First-principles data

Li2O [Fm-3m]
functional: hybrid DFT (HSE06)
calculated widest band gap in the vicinity of the Fermi level: 6.654 eV
calculated energy gap between occupied and unoccupied states: 6.654 eV
experiment: band gap = 8.0 eV

AlAu5 [P-62m], neutral interstitial hydrogen, gold-rich, 36 atoms/cell
functional: PET-OMat-S (machine-learned potential)
remark: doubtful
formation enthalpy: 0.77 eV

CdBi2S4 [C2/m]
functional: hybrid DFT (HSE06)
calculated band-gap energy: 2.06 eV

Mg3Hf2TiN6, (100) film, about 13 Å thick (on the ordered crystal's own axes), with Mn for the outermost Mg
functional: DFT-PBEsol
magnetic moment per atom: 0.31 μB per atom

Br4Cs3Rb [I4/mmm], sodium replacing rubidium, sublattice concentration 1/5
functional: DFT-PBEsol
substitution energy: 0.76 eV

AlTe2Y6 [P-62m], neutral yttrium self-interstitial, vs. pure elements, 27 atoms/cell
functional: PET-OMAD-S (machine-learned potential)
formation enthalpy: 2.39 eV

Ag2AuMg3(101) surface [P4/mmm], film thickness 9.3 Å
functional: r2SCAN+rVV10
remark: doubtful: it includes the strain energy of another functional's geometry
surface energy σ: 1.29 J/m2

B3Fe7 [P6_3mc], neutral missing iron atom (site 1 of 3), 40-site supercell
functional: DFT-PBEsol
density of states within about 0.4 eV of the Fermi energy: 0.901 states/eV per atom
spin polarization ratio near the Fermi energy: -9.56 %
net spin magnetic moment per cell: 45.66 μB
highest spin magnetic moment among all atomic sites: 1.924 μB

titanium monoxide [P-62m], ruthenium replacing titanium (6-fold site), sublattice concentration 1/18
functional: hybrid DFT (HSE06)
remark: doubtful: the cell isn't fully relaxed
density of states within about 0.4 eV of the Fermi energy: 0.162 states/eV per atom

BrHORb2(010) surface [P2_1/m], film thickness 8.8 Å
functional: DFT (LDA)
electron affinity χ: 1.91 eV

NbCoP [P-62m], (10-10) surface, 20.8 Å film
functional: HISS
calculated band-gap energy: 0.00 eV

strontium tellurate(001) surface [C2/c], film thickness 6.2 Å
functional: hybrid DFT (HSE06)
calculated direct band gap: 2.860 eV